Crystal  Symmetry  System  Method  Remark  Result  measured
Ti4Ru  R-3m  -  BEEF-vdW  -  reflectivity R(λ = 589 nm) 58.61 %; refractive index n (λ = 589 nm) 3.892; k (589 nm) 3.699; refractive index n (λ = 193 nm) 0.907; k (193 nm) 2.329  -
AsBaPd  P-6m2, #187  -  PBEsol  -  Fermi-surface average of v_F 4.325 10⁵ m/s; G_VRH 26.18 GPa; VRH Young's modulus 69.59 GPa; elastic constant C11 122.4 GPa; elastic constant C12 76.94 GPa; elastic constant C13 36.23 GPa  -
chalcopyrite As2GeZn  -  +1% biaxial strain in the (100) plane  SevenNet-0 (machine-learned potential)  -  atomic volume 23.7 Å³ per atom  unstrained As2GeZn (I-42d): volume = 22.40 Å³/atom (diffraction)
AlInTe4Zn  I-4, #82  -  AM05  doubtful: it includes the strain energy of another functional's geometry  formation enthalpy -0.34 eV/atom  -
C4H8N2O2Se  P-1  -  HISS  doubtful  effective mass of electrons 2.95 m_e  -
AgAl2Cu4Ni  Pm, #6  -  PET-OMat-S (machine-learned potential)  without LO-TO splitting  highest phonon wavenumber at q = 0 (without LO–TO splitting) 297 1/cm  -
ordered Mg0.5Zn0.5O  Cm, #8  -  PBEsol+D3  -  formation enthalpy -2.16 eV/atom  -
Fe2Ni3PtV2  I4mm, #107  on the lattice of Mn2Fe2PtNi3  PBEsol+DMFT  -  maximum long-time d-shell magnetic moment in the paramagnetic phase 2.089 μ_B; largest instantaneous d-shell magnetic moment 2.499 μ_B  -
Y6AgIn5  Cmmm  -0.8% uniaxial strain along [001]  r2SCAN  -  DOS within ~0.4 eV of E_F 0.569 states/eV per atom  -
Ti5In4  I4/mmm  +2.25% shear strain between [100] and [001]  r2SCAN  -  average nearest-neighbor distance ⟨d_NN⟩ 2.847 Å; shortest In nearest-neighbour distance 2.888 Å; longest In bond length in the first coordination shell 3.406 Å  -
CdMgO6Zn4  P3, #143  -  GW (G0W0 from r²SCAN)  -  calculated band gap E_g 2.52 eV  -
AgGa2LiSe4  I-4, #82  -  r²SCAN+D3(BJ)  -  atomic volume 23.6 Å³ per atom  -
HgMn3S4  Pmm2, #25  -  HSE12s  not the ground state  maximum atom-resolved spin moment 4.594 μ_B  -
PSSb2Sc4  P4/mmm, #123  on the lattice of Sc4Sb2PSe  PBEsol  -  DOS within ~0.2 eV of E_F 0.288 states/eV per atom  -
Cr2HfN5Ti2  R3m, #160  -  PBEsol  -  net magnetic moment μ 0.41 μB/atom  -
CoCuPdY4  P2/m, #10  -  HSEsol+SOC  -  calculated band gap E_g 0.00 eV  -